Within SevenNet-0 (machine-learned potential), Ca₈PtIn₂ (space group C2/m) is found to have a formation enthalpy of -0.4 eV per atom. Within HSE, CoCu₃ (space group C2/m) (remark: doubtful: it includes the strain energy of another functional's geometry) is found to have a formation enthalpy of 0.0 eV per atom. Within HSE, MoCrAs₄ (space group Cm) is found to have a formation enthalpy of -0.1 eV per atom. Within GAM, Ta4Ru5Co (space group C2/m) (remark: doubtful: it includes the strain energy of another functional's geometry) is found to have a formation enthalpy of -0.2 eV per atom. YHfN₂ (space group R3̄m) was studied in r2SCAN+SOC, where its formation enthalpy equals -2.0 eV per atom. CsTlO2 (space group R-3m) was studied in HSE, where its formation enthalpy equals -0.9 eV per atom. Within r2SCAN+SOC, Pt3AuZn2 (space group P4/mmm) is found to have a formation enthalpy of -0.4 eV per atom. Sc4Ni3PtPd4Zn2Cd2 (space group Fmm2) was studied in r²SCAN, where its formation enthalpy equals -0.6 eV per atom. SrPt₂InSb (space group P2₁/m) was studied in r²SCAN, where its formation enthalpy equals -0.9 eV per atom. V₂Pd₃Au₃ (space group Fmmm) was studied in SevenNet-0 (machine-learned potential), where its formation enthalpy equals -0.1 eV per atom. Within TM, chromium diboride (space group R3̄m) (remark: doubtful: it includes the strain energy of another functional's geometry) is found to have a formation enthalpy of -0.4 eV per atom. Experimentally, CrB2 (P6/mmm) has a formation enthalpy of -119 kJ/mol, or -0.412 eV per atom (at 298 K, by solute-solvent drop calorimetry). MgPtNiAl (space group F4̄3m) was studied in SevenNet-0 (machine-learned potential), where its formation enthalpy equals -0.7 eV per atom. Nb₃WCN₃ (space group P3m1) was studied in BEEF-vdW (remark: doubtful: it includes the strain energy of another functional's geometry), where its formation enthalpy equals -0.8 eV per atom. CsKAs₃ (space group Fmmm) was studied in r²SCAN, where its formation enthalpy equals -0.6 eV per atom. A 2D form of Hf₃TaSe₄Te₄ (space group Cm) (layer number N = 1) was studied in MS1 (remark: doubtful: it includes the strain energy of another functional's geometry), where its formation enthalpy equals -0.9 eV per atom. Zr₂N₂O (space group C2/m) was studied in r2SCAN+D3(BJ)-ATM, where its formation enthalpy equals -2.4 eV per atom.